First-principles data

We ran r²SCAN on a (0 1 3) slab of Lu<sub>2</sub>WO<sub>6</sub> in P2/c, No. 13 and found that its ΔE<sub>ads</sub>(NH<sub>3</sub>) at a metal/metalloid cation site is -1.36 eV.
When rock-salt SrO is calculated with r²SCAN, the density is 5.01 g/cm^3, the formation energy ΔE<sub>cp</sub> relative to the most competing phases is -831 meV atom⁻¹ and the cohesive energy is 5.28 eV per atom. Experimentally, it has a density of 5.1 g/cm³ (cubic, 298 K) and a cohesive energy of 240.9 kcal/mol (experimental atomization energy per formula unit).
When hcp Sc in P63/mmc is calculated with r2SCAN+rVV10, the density is 3.02 g/cm^3, the cohesive energy is 4.21 eV per atom and the Fermi-level density of states is 0.833 per eV per atom. When Sc (P63/mmc) is measured, the density is 3 g/cm³ (298 K) and the cohesive energy is 376 kJ/mol (sublimation enthalpy).
We ran r²SCAN on ZnAl2SnN4 in I-42m and found that its ΔH<sub>f</sub> is -0.83 eV per atom.
When Bi4O4Se3 in Amm2 is calculated with r²SCAN, the total magnetic moment per atom is 0.00 Bohr magnetons per atom.
When KVO<sub>3</sub> in Pbcm, No. 57 is calculated with HSE, the calculated band gap is 4.62 eV. When it is measured, the band gap is 3.1 eV (powder, 295 K, diffuse reflectance).
We ran r²SCAN on TaPd<sub>6</sub>Cd in P4/mmm, No. 123 and found that its ΔH<sub>f</sub> is -0.47 eV per atom.
When In<sub>2</sub>SiSe in I-42d, No. 122 is calculated with r²SCAN, the ΔH<sub>f</sub> is -0.27 eV per atom.
When Co<sub>2</sub>Pd<sub>3</sub> in R-3m, No. 166 is calculated with r²SCAN, the density is 10.71 g/cm^3, the formation energy ΔE<sub>cp</sub> relative to the most competing phases is 80 meV atom⁻¹, the cohesive energy is 4.29 eV per atom and the Fermi-level density of states is 1.07 per eV per atom.
We ran r2SCAN+rVV10 on Tb<sub>2</sub>FeC<sub>4</sub> in Ibam, No. 72 and found that its bulk elastic modulus is 157 GPa.
We ran r2SCAN+rVV10 on ferroelectric SrBi<sub>2</sub>Ta<sub>2</sub>O<sub>9</sub> and found that its electron effective mass for density of states calculations is 1.14 mₑ, its density of states effective mass of holes m<sub>dh</sub> is 6.64 mₑ, its smallest splitting between the lowest and next conduction bands near the conduction band minimum is 0.07 eV, its minimum directional electron effective mass is 0.35 mₑ, its splitting between the spin-up and spin-down conduction band minima is 0.00 eV and its CB to CB+1 separation ΔE at the CBM k-point is 0.08 eV.
When SrSi<sub>2</sub>O<sub>5</sub> in P-1, No. 2 is calculated with r2SCAN+rVV10, the ΔH<sub>f</sub> is -3.15 eV per atom.